rhombohedral bismuth(III) selenide
functional: BEEF-vdW
K$_{0}$: 18 GPa
measured: bulk modulus = 32.9 GPa (powder, equation-of-state fit)

delta3-molybdenum mononitride
functional: vdW-DF-cx
K$_{0}$: 362 GPa
measured: bulk modulus = 345 GPa (powder, synchrotron X-ray diffraction in a diamond anvil cell)

KF (space group Fm-3m)
functional: BEEF-vdW
K$_{0}$: 27 GPa
measured: bulk modulus = 30.5 GPa (NaCl structure, 298 K, adiabatic)

L12-ordered CoPt$_{3}$
functional: HSE06
K$_{0}$: 228 GPa

scheelite-type barium molybdate (space group I4$_{1}$/a)
functional: revPBE+D3
K$_{0}$: 57 GPa
measured: bulk modulus = 56 GPa (scheelite, high-pressure synchrotron powder X-ray diffraction)

Ca$_{3}$Cr$_{2}$Si$_{3}$O$_{12}$ (space group Ia-3d)
functional: AM05
K$_{0}$: 150 GPa
measured: bulk modulus = 164.2 GPa (polycrystal, 300 K, X-ray compression)

grossular (Ca$_{3}$Al$_{2}$Si$_{3}$O$_{12}$)
functional: vdW-DF3-opt2
K$_{0}$: 163 GPa
measured: bulk modulus = 166.6 GPa (grossular garnet, 300 K, isothermal, from adiabatic modulus)

zinc-blende cadmium telluride (space group F-43m)
functional: r2SCANh
K$_{0}$: 41 GPa
measured: bulk modulus = 42 GPa (zincblende)

A15-type V$_{3}$Ge
functional: vdW-DF2
K$_{0}$: 160 GPa
measured: bulk modulus = 170 GPa (300 K)

cubic SrTiO3 (space group Pm-3m)
functional: r2SCAN
K$_{0}$: 190 GPa
measured: bulk modulus = 174.1 GPa (perovskite, cubic, 298 K, adiabatic, from single-crystal elastic constants, ultrasonic pulse)

B2 cesium chloride
functional: r2SCAN+D4
K$_{0}$: 19 GPa
measured: bulk modulus = 17.3 GPa (CsCl structure, 300 K)

rock-salt lanthanum monosulfide
functional: optB86b-vdW
K$_{0}$: 87 GPa
measured: bulk modulus = 83 GPa (fcc)